First-principles data

Within PBE, Ta2SbVO10 [Pm] (at 10 GPa) is found to have a theoretical lowest direct bandgap of 1.307 eV.
CdZn3Te4 [P-43m] was studied in PBEsol (remark: doubtful), where its static dielectric constant equals 11.9.
Within TPSS, HfTi2V2N5 [R3m] is found to have a density of states N(E) averaged over approximately E_F ± 0.2 eV of 0.583 states/eV per atom.
InGaS3 [C2/m] (+1% biaxial strain in the (100) plane) was studied in PBE, where its electron effective mass m* equals 0.11 m_e.
Within PBE, a two-dimensional crystal of VWS2Se2 (on the lattice of NbWS2Se2) is found to have a mean nearest-neighbour distance of 2.447 Å, a thickness excluding van der Waals radii of 3.216 Å and an average V-site bond length (6 nearest neighbors) of 2.446 Å.
Within r2SCAN, ScYAl2O6 [P4/mmm] is found to have an electron effective mass m* of 0.75 m_e.
Within PBE, InPb [Pm-3m] is found to have a density of states N(E) averaged over approximately E_F ± 0.2 eV of 0.503 states/eV per atom, a mean carrier speed at the Fermi energy of 12.89 10⁵ m/s, a stiffness matrix element C11 of 35.47 GPa, a stiffness matrix element C12 of 39.83 GPa and a stiffness matrix element C44 of 12.12 GPa.
Within r²SCAN+rVV10, W2MoSi6 [C222] (-1.5% uniaxial strain along [001], other dimensions held) is found to have a total energy per atom referenced to zero strain of 4.491 meV per atom and a uniaxial stress (tension positive) of -7.386 GPa.
Within MACE-MPA-0+D3(BJ) (machine-learned potential), Bi2S2ICl [Pmn2_1] is found to have a heat of formation of -0.74 eV per atom.
Within LDA, a sheet of AgGaSSe (on the lattice of InGaSSe) is found to have a mean nearest-neighbour distance of 2.412 Å, a thickness excluding van der Waals radii of 4.624 Å and an average Ag-site bond length (4 nearest neighbors) of 2.447 Å.
Si2CGe [Cm] was studied in r2SCAN, where its atomic volume equals 15.1 A^3/atom.
Within HSE06, a two-dimensional crystal of antimony(III) telluride (+0.5% biaxial strain in its plane) is found to have a theoretical electronic band gap of 0.96 eV.
K2AgBi [Cmcm] (+1.5% uniaxial strain along [100], other dimensions held) was studied in PBE, where its mean nearest-neighbour distance equals 3.266 Å, its minimum first-shell coordination distance d_min of Bi equals 2.820 Å and its longest Bi bond length in the first coordination shell equals 2.820 Å.
Within PBEsol, NaLiTe [Pnma] is found to have an atomic volume of 23.9 A^3/atom. In experiments on it, the volume is 25.07 Å³/atom (diffraction).
Within MACE-MPA-0 (machine-learned potential), Y2GeSiO7 [Cm] (+1.5% uniaxial strain along [001]) is found to have a total energy per atom referenced to zero strain of 1.032 meV per atom and a uniaxial stress (tension positive) of 1.594 GPa.
cadmium germanium phosphide [R3m] (-3% biaxial strain in the (0001) plane) was studied in PBEsol, where its density of states N(E) averaged over approximately E_F ± 0.2 eV equals 0.284 states/eV per atom, its total energy per atom referenced to zero strain equals 15.37 meV per atom and its mean biaxial stress (tension positive) equals -3.622 GPa.